Computed values

RPBE+D3 predicts that the (112̄0) surface of ordered AgBr₀.₅I₀.₅ (R3m) (4.5 Å thick film) (remark: doubtful: it includes the strain energy of another functional's geometry) has an E_surf of 0.2 J m⁻².
PET-OMat-S (machine-learned potential) gives In_Al⁰ in In₂AlSb₃ (P3m1) (24-atom cell, chemical potentials of the pure elements) a ΔEf of 0.0 eV.
PBE predicts that the (112̄0) surface of GaAlNAs (P3m1) (10.8 Å thick film) has an average nearest-neighbor distance of 2.029 Å, an extent of the slab's atomic coordinates along the surface normal of 10.32 Å and a shortest interatomic distance of 1.816 Å.
revTPSS predicts that a neutral Ge vacancy (next to 1 C) in Ge3C (P63mc) (32-atom cell) (remark: doubtful) has a N(E) within ~0.4 eV of EF of 0.202 states/eV per atom.
MACE-MPA-0 (machine-learned potential) predicts that InGaO3 (R32) has a compression modulus of 173 GPa.
PET-OMAD-S (machine-learned potential) gives the (110) surface of InGa₂P₃ (Cmc2₁) (3.9 Å thick film) an E_surf of 0.6 J m⁻².
HSE06@PBE predicts that the (010) surface of YIn2GaN4 (Cm) (8.9 Å film) has a computed minimum vertical band gap of 1.569 eV.
r²SCAN gives Cl_Te (site 1 of 2) in ScTe (scandium monotelluride) (P6₃/mmc) (with 6.25% chlorine) a unit-cell parameter a of 4.126 Å, a length of lattice vector c of 13.81 Å, a mean distance between the dopant and its 6 nearest neighbours of 3.157 Å and a volume change per atom of -0.190 %.
PBEsol gives the (0001) surface of Ni9Al2Ge (P-3m1) (18.3 Å film) an average nearest-neighbor distance of 2.463 Å, an extent of the slab's atomic coordinates along the surface normal of 16.41 Å and a shortest interatomic distance of 2.445 Å.
PBE+D3(BJ) gives PdTa₂S₄Te₂ (Cm) a V/N of 21 Å^3/atom.
HSE06 gives a sheet of W4Se7S a computed maximum gap around the Fermi energy of 2.172 eV and a computed E_LUMO − E_HOMO of 2.172 eV.
PBEsol gives a (100) film of Pd₃In (thickness ≈ 8 Å, indexed as {110} in the underlying tetragonal cell, Tl substituted for the outermost In) a N(E) within ~0.2 eV of EF of 0.627 states/eV per atom.
PET-MAD-S 1.6 (machine-learned potential) predicts that LaThIr₆B₄ (P6/mmm) has an E_form of -0.7 eV atom⁻¹.
r2SCAN+D3(BJ) predicts that a sheet of ordered InSe₀.₇₅S₀.₂₅ (C2/m) (N = 2 layers) has an average electron effective mass of 0.19 m_e.
PET-OMat-S (machine-learned potential) gives FeCo3B2 (Fmm2) a VRH shear modulus G of 118.8 GPa, an isotropic Young's modulus in the Voigt–Reuss–Hill (VRH) scheme of 307.9 GPa, an isotropic Poisson ratio (VRH) of 0.295, an isotropic aggregate VP of 7.136 km/s, a transverse acoustic velocity vT in polycrystalline form of 3.845 km/s and a θD from the mean sound velocity of 620.1 K.
r2SCAN+rVV10 predicts that BN (boron nitride) (P6̄m2) has a V/N of 9 Å^3/atom. In the lab, BN (F-43m) shows a volume of 5.91 Å³/atom (diffraction).
MACE-MPA-0 (machine-learned potential) gives InCu₃O₂ (R3̄m) a V/N of 16 Å^3/atom.
PBEsol gives the (010) surface of FeCoNi (Imm2) (3.5 Å film) an average nearest-neighbor distance of 2.382 Å, an extent of the slab's atomic coordinates along the surface normal of 1.679 Å and a shortest interatomic distance of 2.378 Å.
revPBE predicts that the (100) surface of Ga₂AlNP₂ (Imm2) (3.6 Å thick film) has an electron affinity χ of 3.9 eV.
PET-OMat-S (machine-learned potential) predicts that Ni₃Cu₃Sn₂ (Pm) has a compression modulus of 135 GPa.
PET-OMat-S (machine-learned potential) predicts that Ga6AsP3N2 (P1) has an E_form of -0.3 eV atom⁻¹.
PBEsol predicts that the (11-20) surface of BaAgBi (P63/mmc) (7.4 Å film) has an E_surf of 0.7 J m⁻².
LDA gives TiAl₃C₃ (P6₃/mmc) a N(E) within ~0.4 eV of EF of 0.218 states/eV per atom.
PBE gives MgZnAl₈Hf₂N₁₂ (Cm) (remark: doubtful: it includes the strain energy of another functional's geometry) an E_form of -1.3 eV atom⁻¹.
r²SCAN predicts that the (110) surface of zircon-type LuPO4 (I41/amd) (4.8 Å film) has an average nearest-neighbor distance of 1.655 Å, an extent of the slab's atomic coordinates along the surface normal of 4.238 Å and a shortest interatomic distance of 1.522 Å.
LDA gives Mg2TiGeO6 (R3) an E_form of -2.9 eV atom⁻¹.
r²SCAN gives Vac_Hf⁰ (6-fold site) in Hf₃Si₂ (P4/mbm) (calculated in a cell of 30 atoms) an avg. 1NN radial relaxation around the defect (+ outward, − inward) of -0.026 Å and a maximum host-atom displacement of 0.052 Å.
PBE gives the (100) surface of TaWO₄ (Cmmm) (7.0 Å thick film) (remark: doubtful) a N(E) within ~0.2 eV of EF of 0.648 states/eV per atom.
PBEsol predicts that the (110) surface of tetragonal germanium(IV) oxide (6.3 Å thick film) has an ionisation energy of 8.1 eV.
PET-OMat-S (machine-learned potential) gives ordered GaSb₀.₂₅As₀.₇₅ (P4̄3m) a transverse acoustic velocity vT in polycrystalline form of 2.624 km/s and a θD from the mean sound velocity of 294.6 K.
MACE-MPA-0 (machine-learned potential) predicts that Ge_Be⁰ (5-fold site) in CaBe₂Ge₂ (P4/nmm) (30-atom cell, chemical potentials of the pure elements) has a ΔEf of 1.0 eV.
PBEsol gives the (100) surface of HfZrN (Pmn2₁) (6.5 Å thick film) a N(E) within ~0.2 eV of EF of 0.904 states/eV per atom.